When anti-rutile dititanium nitride is calculated with TM, the formation energy per atom is -1.39 eV/atom. When it is measured, the formation enthalpy is -397.4 kJ/mol (handbook value quoted as experimental).

We ran DFT-HSE06 on perovskite lanthanum indate and found that its formation energy per atom is -2.60 eV/atom.

We ran DFT-PBEsol on monoclinic Mg$_{2}$Cd$_{2}$Zn$_{2}$SO$_{5}$ in C2, No. 5 and found that its formation energy per atom is -1.49 eV/atom.

We ran DFT-PBEsol on rhombohedral Zr$_{4}$Pt$_{3}$NiGe$_{4}$ in R3m, No. 160 and found that its formation energy per atom is -0.97 eV/atom.

We ran r2SCAN+D3(BJ)-ATM on monoclinic ordered HfZrGe$_{0.5}$Si$_{0.5}$ in C2, No. 5 and found that its formation energy per atom is -0.81 eV/atom.

When rhombohedral ordered In$_{0.5}$Ga$_{0.25}$Al$_{0.25}$As in R3m, No. 160 is calculated with PET-OMAD-S+D3(BJ) (machine-learned potential), the formation energy per atom is -0.20 eV/atom.

We ran RPA@r2SCAN on tetragonal Co$_{2}$WAl in P4/mmm, No. 123 and found that its formation energy per atom is -0.18 eV/atom.

We ran r2SCAN+D3(BJ)-ATM on tetragonal ZnInGaSe$_{4}$ in I$\bar{4}$, No. 82 and found that its formation energy per atom is -0.75 eV/atom.